## rhombohedral InGa$_{2}$AlO$_{6}$ [#146], biaxially strained by -1% in the (0001) plane
PBE results
calculated E$_{g}$: 2.54 eV

## TiNiSi2 [P4/mmm], +1% uniaxial strain along [001]
PBEsol results
calculated E$_{g}$: 0.00 eV

## zinc-blende carborundum
PBE results
calculated E$_{g}$: 1.36 eV
observed: band gap 2.36 eV (3C, approximate)

## TaTiSiGe [Pm]
PBEsol results
calculated E$_{g}$: 0.00 eV

## CdZnTe2 [P3m1], at 1.5 GPa
HSE06@PBE results
calculated E$_{g}$: 1.67 eV

## GaSe, sheet
rev-vdW-DF2 results
calculated E$_{g}$: 1.86 eV

## In$_{3}$Se$_{2}$S, 2D slab
HSE06@PBE results
calculated E$_{g}$: 2.16 eV

## orthorhombic WMo$_{3}$S$_{6}$Te$_{2}$ [#44], biaxially strained by -3% in the (010) plane
r2SCAN+rVV10 results
calculated E$_{g}$: 0.24 eV

## tetragonal ordered Hf$_{0.75}$Zr$_{0.25}$O$_{2}$ [#115], biaxially strained by +1.6% in the (100) plane
PBE0@PBE results
calculated E$_{g}$: 7.05 eV

## orthorhombic ordered Sn$_{0.5}$Si$_{0.5}$O$_{2}$ [#65]
PBE0@PBE results
calculated E$_{g}$: 4.75 eV

## BiSbSeTe2, sheet
revPBE results
calculated E$_{g}$: 0.77 eV

## elpasolite caesium lithium yttrium chloride [#225], under uniaxial strain of -2.4% in the [001] direction
TASK results
calculated E$_{g}$: 6.51 eV
observed: unstrained Cs2LiYCl6 (Fm-3m): band gap 7.5 eV (estimate from optical spectroscopy)

## cubic SiC$_{7}$ [#215], biaxially strained by +1% in the (001) plane
HSE06@PBE results
calculated E$_{g}$: 3.46 eV

## orthorhombic In$_{6}$P$_{5}$As [#21], biaxially strained by -0.8% in the (001) plane
HSE06@PBE results
calculated E$_{g}$: 0.88 eV

## chromic bromide (CrBr$_{3}$), 2D slab, biaxially strained in plane by +0.5%
optB86b-vdW results
calculated E$_{g}$: 1.52 eV

## VCl3, sheet, on the lattice of CrCl3
PBE results
calculated E$_{g}$: 0.00 eV